At the r2SCAN+rVV10 level, BiInO3 in R-3, No. 148 shows a V/N of 15.6 A^3/atom. Experiment gives BiInO3 (Pna21) a volume of 13.99 Å³/atom (diffraction).

At the r2SCAN+rVV10, against HSE06's band edges level, H at an interstitial site in CuHgBe2GaTe5 in C2221, No. 20 shows a defect donor level below the conduction band edge of 1.24 eV, an acceptor ionisation energy (E_A − E_V) of 0.40 eV, an ionization energy of the deepest defect level, measured from the nearer band edge of 0.40 eV and a formation energy of H_i⁺ at the VBM of 1.42 eV.

At the r²SCAN level, the Ni4Cu7Zn(0001) surface in P63, No. 173 (remark: on the NiCuZn side of (0001), with the saddle 0.39 eV below the gas) shows a ΔE‡_diss from H2(g) (r²SCAN) of 0 eV.

At the r²SCAN level, Ga2Ti5O3 in R3m, No. 160 shows a V/N of 13.2 A^3/atom.